First-principles data

PBEsol predicts that SrNiAl₂ (#166) has an average DOS within approximately ±0.4 eV of the Fermi level of 0.675 states/eV per atom.

Experiment gives HgCr2O4 (Fd-3m) an ordered moment of 1.74 μB (for Cr, assuming a single magnetic phase, at a low temperature, by neutron diffraction, on a polycrystal). r2SCAN predicts that HgCr2O4 (Fd-3m) has a largest single-site spin moment (m_max) of 2.919 μ_B.

PET-OMat-S (machine-learned potential) gives a Mn dopant on an Al site in B2 ruthenium aluminide (1 in 16) a ΔE_sub of 0.9 eV.

r2SCAN gives the (100) surface of PuOCl (P4/nmm) (5.9 Å film) a magnetic moment per atom of 1.7 Bohr magnetons per atom.

PET-OMAD-S+D3(BJ) (machine-learned potential) gives Sr₃AsSb (#59) (remark: without LO-TO splitting) a highest Γ-point phonon frequency of 179 cm^-1.

PBEsol+DMFT predicts that Mg2ZrTiO6 (P4mm) has a largest long-lived d-shell local moment in the paramagnetic state of 0.053 μ_B and a largest instantaneous d-electron local moment of 1.190 μ_B.

WC gives PdAu₆ (#123) an average DOS within approximately ±0.4 eV of the Fermi level of 0.289 states/eV per atom.

r2SCAN gives a Se dopant on a Te site in Sc₆IrTe₂ (#157) (1 in 12) a ΔE_sub of -0.7 eV.

rev-vdW-DF2 predicts that a neutral missing Ti atom in O3-sodium titanium disulfide (28-atom cell, from the pure elements) (remark: doubtful: it includes the strain energy of another functional's geometry) has an E_form of 3.0 eV.

PBEsol gives Sc₄Zr₂Al₂SiC (#139) an average DOS within approximately ±0.4 eV of the Fermi level of 0.464 states/eV per atom, a G_H of 57.63 GPa, a Hill-averaged Young's modulus of 143.3 GPa, a highest zone-center phonon frequency of the computed cell of 597.3 cm^-1, an alloy formation enthalpy from the P4/mmm parent compounds Sc₂ZrAlC and Sc₂ZrAlSi of -5.383 meV atom⁻¹ and a ν_VRH of 0.243.

PET-OMat-S (machine-learned potential) predicts that Zr3TiCu2Au6 (I4mm) has a volume of 18 A^3/atom.

PBEsol gives BaZnIn (#12) a unit-cell edge length a of 11.40 Å, a unit cell dimension b of 4.990 Å, a lattice parameter c of 7.978 Å, a crystal density of 6.358 g/cc, a mean NN distance of 2.967 Å and a β (conventional cell) of 133.1 deg.

r2SCAN predicts that the (110) surface plane of Ti₂TaSb (#123) (9.7 Å film) has a vacuum work function of 4.3 eV.

SG4 gives neutral antisite Ca on the La sublattice in CaLaSe₂ (#123) (32-atom cell, from the pure elements) (remark: doubtful: it includes the strain energy of another functional's geometry) an E_form of 0.1 eV.

PBEsol predicts that the (100) surface plane of CaRhBi (#62) (7.3 Å film) has a surface formation energy of 0.8 J/m².

r2SCAN+SOC predicts that a Zn dopant on a Cu site in CuHf₂Bi₃ (#115) (1 in 4) (remark: doubtful: it includes the strain energy of another functional's geometry) has a ΔE_sub of -0.4 eV.